Q: What does HSEsol give for orthorhombic SrLaVO4 (#63)?
A: The largest local magnetic moment (spin contribution) is 1.558 μ_B.

Task: estimate the vdW-DF2 result for Cd on the Ni site in rhombohedral InNiO3 (#161) (1 in every 8 substituted).
Answer: largest local magnetic moment (spin contribution) 1.244 μ_B

Q: What does SCAN0 give for a neutral As-site vacancy (site 2 of 5) in trigonal In4Al2PAs5 (#156) (36-atom simulation cell)?
A: The largest local magnetic moment (spin contribution) is 0.086 μ_B.

Q: What does GGA-PBEsol give for BaCoP2O7 (P-1)?
A: The largest local magnetic moment (spin contribution) is 2.508 μ_B.

Task: estimate the rVV10 result for a neutral F vacancy (site 4 of 4) in Ge2OF4 (Cc) (28-atom cell) (remark: doubtful: the result may have an error that comes from the set-up or the analysis).
Answer: largest local magnetic moment (spin contribution) 0.076 μ_B

Q: What does r²SCAN give for Ir on the Ta site in orthorhombic Ta2O5 (#65) (1 in every 8 substituted) (remark: doubtful: differences from other cells or methods may come from unequal k-meshes, smearings or other settings)?
A: The largest local magnetic moment (spin contribution) is 0.824 μ_B.

Q: What does rev-vdW-DF2 give for triclinic MnC2N2S2 (#2)?
A: The largest local magnetic moment (spin contribution) is 4.183 μ_B.
Experimentally, MnC2N2S2 (C2/m) has an ordered moment of 4.02 μB (for Mn, 1.5 K, neutron powder diffraction).

Q: What does PBEsol+U give for PbFCl-type CeOCl (P4/nmm)?
A: The largest local magnetic moment (spin contribution) is 0.986 μ_B.